Simulation summary

formula; space group; case; theory; remark; top zone-centre optical mode [cm⁻¹]; expt.
Ga7P4Sb3; R3m; -; PBEsol; without LO-TO splitting; 357; -
Ti4Si3GeS4; I-42m; -; PBEsol; without LO-TO splitting; 473; -
BeTe; F-43m; +2.25% shear strain between [110] and [001]; PBEsol; without LO-TO splitting; 479; BeTe (F-43m): highest zone-centre phonon 461 cm⁻¹ (film, Raman scattering)
χ-WCo3; -; -1.5% biaxial strain in the (10-10) plane; EAM (force field); without LO-TO splitting; 304; -
Zn4STe3; P3m1; -; Stillinger-Weber (force field); without LO-TO splitting; 403; -
TaNbCo6; Fm-3m; -; PBEsol; without LO-TO splitting; 286; -
MgZn4Se3Te2; R3m; -1% biaxial strain in the (0001) plane; r²SCAN; without LO-TO splitting; 318; -
Na2LiTlCl6; Fm-3m; -; PBEsol; without LO-TO splitting; 294; -
MgLaPdSi2; I-4m2; -; PBEsol; without LO-TO splitting; 414; -
antifluorite Li2O; -; +3% uniaxial strain along [001]; PBEsol+D3(BJ); without LO-TO splitting; 580; unstrained Li2O (antifluorite, Fm-3m): highest zone-centre phonon 520 cm⁻¹ (powder, Raman spectroscopy)
Sc2Cu2Zn; Immm; -; PBEsol; without LO-TO splitting; 257; -
Ga2O3; R-3; -; PBEsol; without LO-TO splitting; 663; Ga2O3 (β, C2/m): highest zone-centre phonon 763 cm⁻¹ (298 K, Ag(10), highest Raman-active mode)
L10 VIr; P4/mmm; +1% biaxial strain in the (100) plane, other dimensions held; PBEsol; without LO-TO splitting; 232; -
Mg2Cd2HgTe5; R3m; at 4.5 GPa; r²SCAN; without LO-TO splitting; 302; -
ZrAuIn; P63mc; -; SevenNet-l3i5 (machine-learned potential); without LO-TO splitting; 166; -
In4AlSb3P2; Cm; -0.5% biaxial strain in the (001) plane; PBEsol; without LO-TO splitting; 406; -
Zn8S3Se5; R3m; -; r²SCAN; without LO-TO splitting; 331; -
SrThBr6; R-3; -; SG4; without LO-TO splitting; 186; -
Ga4PN2Sb; P-4m2; -; r²SCAN; without LO-TO splitting; 516; -
Ti3Ir2Pt; P4/mmm; +2.4% biaxial strain in the (001) plane, other dimensions held; HSE06; without LO-TO splitting; 306; -
LiRuIn2; Fm-3m; -; r²SCAN; without LO-TO splitting; 340; -
NbCu3; Pm-3m; -; PBEsol; without LO-TO splitting; 197; -
CsLiO; P4/nmm; -; PET-OMat-S (machine-learned potential); without LO-TO splitting; 530; -
Ba3La4S9; R3; -; PBEsol; without LO-TO splitting; 334; -
PbSe2; I4/mcm; -; SOGGA; without LO-TO splitting; 262; -
TaNbCu3Ag3; P4mm; -; PBEsol; without LO-TO splitting; 237; -
TiMoRu2; Cmcm; -; PET-OMat-S (machine-learned potential); without LO-TO splitting; 273; -
Ge3Ga3Sb3SeS2; P31m; +2% uniaxial strain along [11-20]; HSE06+D3(BJ); without LO-TO splitting; 309; -
In5GaAs3PSb2; P1; +2.4% biaxial strain in the (010) plane; r²SCAN; without LO-TO splitting; 294; -
rock-salt ScS; Fm-3m; -; HSEsol; without LO-TO splitting; 343; -
ZrNiSi; P63mc; -; PET-OMat-S (machine-learned potential); without LO-TO splitting; 349; -
Y2Ni2Te; P-6m2; -1% biaxial strain in the (0001) plane; SevenNet-0 (machine-learned potential); without LO-TO splitting; 191; -